Ba2InWO6 [I4/mmm]
functional: r2SCAN+U
Neel temperature: 14 K
mean field temperature: 34 K
Curie Weiss temperature: -37 K
magnon bandwidth: 18 meV
fastest magnon speed: 11 km/s

Li4FeSbTe2O12 [P1, No. 1]
functional: r2SCAN+U
Neel temperature: 29 K
mean field temperature: 52 K
Curie Weiss temperature: -46 K
magnon bandwidth: 5.7 meV
fastest magnon speed: 3.4 km/s
slowest magnon speed: 0.83 km/s

CoWTeO6 [P21212, No. 18]
functional: r2SCAN+U+rVV10
Neel temperature: 18 K
mean field temperature: 46 K
Curie Weiss temperature: -50 K
magnon bandwidth: 7.9 meV
fastest magnon speed: 3.1 km/s

Sr2CuGe2O7 [P-421m, No. 113]
functional: r²SCAN
Neel temperature: 1.9 K
mean field temperature: 4.5 K
Curie Weiss temperature: -4.5 K
magnon bandwidth: 2.3 meV
fastest magnon speed: 1.5 km/s

RbK2CoO4 [I-42m, No. 121]
functional: r2SCAN+U
Neel temperature: 2.3 K
mean field temperature: 5.3 K
Curie Weiss temperature: -10 K
magnon bandwidth: 0.70 meV

C9H8MnO6 [P21, No. 4]
functional: r2SCAN+rVV10
Neel temperature: 10 K
mean field temperature: 37 K
Curie Weiss temperature: -37 K
magnon bandwidth: 3.8 meV
fastest magnon speed: 2.8 km/s

CsCr5S8 [C2/m, No. 12]
functional: r²SCAN
Neel temperature: 124 K
mean field temperature: 295 K
Curie Weiss temperature: 93 K
magnon bandwidth: 74 meV
fastest magnon speed: 7.3 km/s
slowest magnon speed: 3.1 km/s

TaV4Al3 [Pmmm, No. 47]
functional: r²SCAN
remark: With all its spins parallel, the crystal lies 49 meV per spin above this order in r2SCAN, which is far less than in the model. So its spins don't follow the model, and none of these values can be relied on
Neel temperature: 764 K
mean field temperature: 1130 K
Curie Weiss temperature: -890 K
magnon bandwidth: 575 meV
fastest magnon speed: 130 km/s
slowest magnon speed: 85 km/s

La2Fe2O3S2 [I4/mmm, No. 139]
functional: r²SCAN
Neel temperature: 121 K
mean field temperature: 303 K
Curie Weiss temperature: -106 K
magnon bandwidth: 53 meV
fastest magnon speed: 15 km/s

ZnMnO2 [I-42d, No. 122]
functional: r²SCAN
Neel temperature: 351 K
mean field temperature: 564 K
Curie Weiss temperature: -565 K
magnon bandwidth: 62 meV
fastest magnon speed: 22 km/s
slowest magnon speed: 14 km/s

Ti4Nb3Sn [P4/mmm, No. 123]
functional: r²SCAN
remark: With all its spins parallel, the crystal lies 31 meV per spin above this order in r2SCAN, which is far less than in the model. So its spins don't follow the model, and none of these values can be relied on
Neel temperature: 678 K
mean field temperature: 815 K
Curie Weiss temperature: -332 K
magnon bandwidth: 418 meV
fastest magnon speed: 120 km/s

CuMg(SO4)2 [P21/c, No. 14]
functional: r2SCAN+U
Neel temperature: 12 K
mean field temperature: 25 K
Curie Weiss temperature: -26 K
magnon bandwidth: 13 meV
fastest magnon speed: 8.3 km/s
slowest magnon speed: 0.53 km/s

KCrAlH6 [P-6m2]
functional: r²SCAN
Neel temperature: 135 K
mean field temperature: 164 K
Curie Weiss temperature: 136 K
magnon bandwidth: 50 meV
fastest magnon speed: 8.8 km/s
slowest magnon speed: 3.0 km/s

Tl2AgF8 [C2/m]
functional: r²SCAN
Neel temperature: 29 K
mean field temperature: 41 K
Curie Weiss temperature: -45 K
magnon bandwidth: 22 meV
fastest magnon speed: 14 km/s
slowest magnon speed: 7.8 km/s

distorted trirutile CrTa2O6
functional: r2SCAN+U
Neel temperature: 30 K
mean field temperature: 39 K
Curie Weiss temperature: 12 K
magnon bandwidth: 7.3 meV
fastest magnon speed: 1.7 km/s
slowest magnon speed: 1.2 km/s
experimental value: Néel temperature = 10.3 K (by neutron diffraction, on a powder), Curie-Weiss temperature = -30 K (from the magnetic susceptibility, on a powder)

KMoO(PO4)Cl [P4/nmm, No. 129]
functional: r2SCAN+U
Neel temperature: 4.3 K
mean field temperature: 10 K
Curie Weiss temperature: -3.9 K
magnon bandwidth: 7.0 meV
fastest magnon speed: 4.8 km/s